Calculated properties

Q: What does evGW0@r²SCAN give for AuTl₂I₃Br₂ [P-1]?
A: The computed smallest direct gap is 1.273 eV.

Q: What does GW (G₀W₀@r²SCAN) give for H4Pb2CuO4I2 [P4mm]?
A: The median energy of the optical transitions is 8.915 eV.

Task: estimate the MACE-MPA-0 (machine-learned potential) result for Ca2TaO4 [I4/mmm].
Answer: formation energy -2.95 eV/atom

Q: What does r²SCAN give for InSb [Pmna] (-1.5% uniaxial strain along [001])?
A: The volume is 28.0 Å³/atom.
As measured, unstrained InSb (F-43m) has a volume of 34.12 Å³/atom (diffraction).

Q: What does PBEsol give for BeZnTe2 [P-4m2] (+1.5% biaxial strain in the (001) plane)?
A: The lattice constant a is 4.181 Å, the lattice constant c is 5.792 Å, the density is 5.406 g/cm³, the mean distance to the nearest neighbour is 2.510 Å, the shortest distance from Be to its first shell of neighbours is 2.475 Å and the longest distance from Be to its first shell of neighbours is 2.475 Å.

Task: estimate the MN15-L result for Ti3Ru [P4/mmm].
Answer: computed band gap 0.00 eV

Task: estimate the r²SCAN result for AuBa₂S₂Br [R-3m] (remark: doubtful).
Answer: hole mass (harmonic mean over directions) 3.074 m_e

Task: estimate the HSE06+BSE result for Ba2HfZrF12 [C222] (+1% biaxial strain in the (100) plane).
Answer: binding energy of the lowest direct exciton 2.466 eV, energy of the lowest bright exciton 7.288 eV and refractive index at 589 nm with excitons 1.619

Task: estimate the PET-OMat-S (machine-learned potential) result for CoTaScSi₂ [C2/m] (remark: without LO-TO splitting).
Answer: highest zone-center phonon 460 cm-1

Task: estimate the SevenNet-l3i5 (machine-learned potential) result for NiPt₅Ge₃ [Amm2].
Answer: bulk modulus 171 GPa

Q: What does HSE06 give for WSnO₅ [C2]?
A: The computed smallest direct gap is 3.947 eV.

Task: estimate the r²SCAN result for Cr₃Cu₂SbS₈ [R-3m].
Answer: elastic constant C13 59.94 GPa, elastic constant C33 175.8 GPa, elastic constant C44 43.60 GPa, largest spin moment on one atom 2.864 μB, Poisson's ratio (Hill average) 0.288 and longitudinal speed of sound in a polycrystal 5.929 km/s